IrBiSb (#14), (100) slab, 18.3-Å-thick slab by DFT-r2SCAN (remark: doubtful) => work function φ 4.55 eV
HfIrGe (#186), point defect Hf_{Ge}^0, 36-atom simulation cell, with respect to the elemental phases by DFT-r2SCAN => formation energy 0.79 eV
Cu2AgSn3Sb3 (#146) by DFT (LDA) => cell volume per atom 22.6 Å³ per atom
Co3PdNi2 (#156), (11-20) slab, 7.6-Å-thick slab by DFT-PBEsol => net magnetization 1.16 μB/atom
corundum-type diindium trisulfide, (10-10) slab, 3.8-Å-thick slab by PBEsol+D3(BJ) => ionization energy 6.07 eV
ordered Mg0.5Zn0.25Cd0.25S0.75Se0.25 (#123) by WC (remark: doubtful: it includes the strain energy of another functional's geometry) => E_mix (ref. Mg2Cd2S3Se and Mg2Zn2S3Se, both P4/mmm) 21.71 meV per atom
ordered Ga0.6Al0.4As0.4Sb0.6 (#119), (100) slab, 4.2-Å-thick slab by DFT-PBEsol (remark: doubtful: the cells may differ in a second way, such as a distortion that only some of them made, so their differences needn't come from the stated change) => ionization energy 4.89 eV
ordered In0.5Al0.5As0.25Sb0.75 (#156), (11-20) slab, 4.4-Å-thick slab by DFT (LDA) => CBM depth below vacuum 3.73 eV
Ca4Sn2N (#141) by DFT (LDA) => average DOS within approximately ±0.4 eV of the Fermi level 0.484 states/eV per atom
TaRuRhGa (#119), (100) slab, 8.2-Å-thick slab by DFT-HSE06 => computed band gap 0.00 eV
ordered In0.5Ga0.5S (#186), point defect V_{Ga}^0, 32-atom supercell by DFT (LDA) (remark: doubtful) => net spin magnetisation per cell 0.231 Bohr magnetons, highest spin magnetic moment among all atomic sites 0.033 Bohr magnetons
NiAu6Cu5 (Immm) by PET-OMat-S (machine-learned potential) => frequency of the lowest Γ-point optical mode (negative values denote imaginary frequencies) 65.34 cm^-1
Na2Li2PbSb2 (#166), (10-11) slab, 8.4-Å-thick slab by optB88-vdW => CBM depth below vacuum 3.54 eV
VW2GeSi5 (#42) by DFT-PBEsol => K0 209 GPa
ordered Mo0.5W0.5STe (#187), point defect S_{Te}^0, 24-atom simulation cell, with respect to the elemental phases by DFT-PBEsol (remark: doubtful: it includes the strain energy of another functional's geometry) => formation energy -1.60 eV
PdGeTe (P213), neutral Pd-on-Ge antisite, 24-atom cell, from the pure elements by DFT-PBEsol => formation energy 1.20 eV
WNi7 (#187), point defect Fe_{Ni} (site 2 of 3), 1 out of 21 by DFT-PBEsol => lattice constant a 5.007 Å, lattice constant c 4.052 Å, mean dopant–neighbour distance over the 12 closest atoms 2.491 Å, change in cell volume per atom 0.229 %
NbNiAs (#62) by PET-OMat-S (machine-learned potential) => cell volume per atom 14.5 Å³ per atom
SrNiSiN (#129), point defect O_{N}, 1 out of 8 by DFT-r2SCAN => substitution energy E_sub -3.32 eV
rutile-type silicon(IV) oxide, (001) slab, 9.4-Å-thick slab by DFT-HSE06 => computed band gap 4.52 eV [experiment: bulk SiO2 (P42/mnm): optical gap = 8.75 eV (single crystal, 290 K, optical absorption threshold)]
ordered Sn3SbTe0.5Se1.5 (#2), point defect S_{Se} (site 2 of 2), 1 out of 9 by DFT-HSE06 (remark: doubtful: the cells may differ in a second way, such as a distortion that only some of them made, so their differences needn't come from the stated change) => average DOS within approximately ±0.4 eV of the Fermi level 0.314 states/eV per atom
Y2VO5 (#15), point defect In_{V}, 1 out of 4 by DFT-HSE06 => computed widest band gap in the vicinity of the Fermi level 2.343 eV, computed highest occupied to lowest unoccupied eigenvalue gap 2.343 eV, net spin magnetisation per cell 2 Bohr magnetons, highest spin magnetic moment among all atomic sites 0.772 Bohr magnetons
YbNi2AsP (#42) by MS2 (remark: doubtful: it includes the strain energy of another functional's geometry) => E_mix (ref. YbNi2P2 and YbNi2As2, both I4/mmm) 13.72 meV per atom
Pb2SnS2Se (#6), point defect As_{S} (site 4 of 4), 1 out of 8 by DFT-PBEsol => substitution energy E_sub 1.28 eV